CaZrCo4Si4 [C2/m], (010)-oriented surface, 3.8 Å thick film
functional: PBEsol
calculated bandgap: 0.00 eV

InPb [R-3m], (11-20)-oriented surface, 10.5 Å thick film
functional: RPBE
calculated bandgap: 0.00 eV
measured: bulk InPb (phase not stated): band gap = 0 eV (a metal, no gap)

Mg2CdZn3O6 [Pmmm]
functional: PBE0@PBE
calculated bandgap: 3.26 eV

Zn2HfSnO6 [P21/c], (010)-oriented surface, 10.7 Å thick film
functional: LDA
calculated bandgap: 1.80 eV

WMoGe2Si2 [Cmmm]
functional: BLYP
calculated bandgap: 0.00 eV

In2Al6As5N3 [Pm]
functional: HSE06
remark: doubtful: the step to a band edge, which was taken from another method's bands, may not hold here
calculated bandgap: 0.00 eV

Al2NP [P3m1], (11-20) surface, 3.5 Å film
functional: LAK
calculated bandgap: 3.19 eV

β-lithium sulfate [P21/c], (100)-oriented surface, 8.1 Å thick film
functional: HSE06@PBE
calculated bandgap: 7.57 eV

cobalt disilicide, slab model of the (111) surface, thickness ~9 Å, Ti replacing the outermost Si atoms
functional: PBE
calculated bandgap: 0.00 eV

fcc copper, (111)-oriented surface, 8.3 Å thick film
functional: RPBE
calculated bandgap: 0.00 eV
measured: bulk Cu (Fm-3m): band gap = 0 eV (a metal, no gap)

tetragonal cesium superoxide, (100)-oriented surface, 4.5 Å thick film
functional: r2SCAN
calculated bandgap: 0.00 eV

Ga2AlPAs2 [Cm], (010)-oriented surface, 7.9 Å thick film
functional: SCAN
calculated bandgap: 1.39 eV

HfO2 [P42/nmc], (100) surface, 14.4 Å film
functional: vdW-DF-cx
calculated bandgap: 3.86 eV
measured: bulk HfO2 (monoclinic, P21/c): band gap = 6.0 eV (approximate)

Ga2PSb [P3m1], (11-20)-oriented surface, 6.2 Å thick film
functional: PBE
calculated bandgap: 0.41 eV

YInGeSiO7 [P1]
functional: HSE06@PBE
calculated bandgap: 4.83 eV

alpha-silicon nitride
functional: B3LYP
calculated bandgap: 6.74 eV
measured: optical gap = 5.6 eV (powder, diffuse reflectance edge)

niobium trialuminide, slab model of the (100) surface, around 8 Å in thickness
functional: PBEsol
calculated bandgap: 0.00 eV

MgHgS2 [P-4m2]
functional: HSE06@PBE
calculated bandgap: 2.12 eV

HfZrSe4 [I-4m2], (100)-oriented surface, 10.5 Å thick film
functional: HSE06
calculated bandgap: 1.18 eV

GeSb2Se4 [R3m]
functional: HSEsol
calculated bandgap: 0.38 eV

potassium trisulfide [Cmc21]
functional: HSE06+D3(BJ)
calculated bandgap: 2.37 eV

indium(III) oxide [Pbcn], (010)-oriented surface, 11.0 Å thick film
functional: PBE0@PBE
calculated bandgap: 2.33 eV
measured: bulk In2O3 (cubic, Ia-3): band gap = 2.8 eV (direct)

GeSb2Te4 [R3m], sheet, 1 layer
functional: rev-vdW-DF2
calculated bandgap: 0.35 eV

In5P2AsSb2 [R3m], (11-20)-oriented surface, 8.7 Å thick film
functional: HSE03
calculated bandgap: 1.32 eV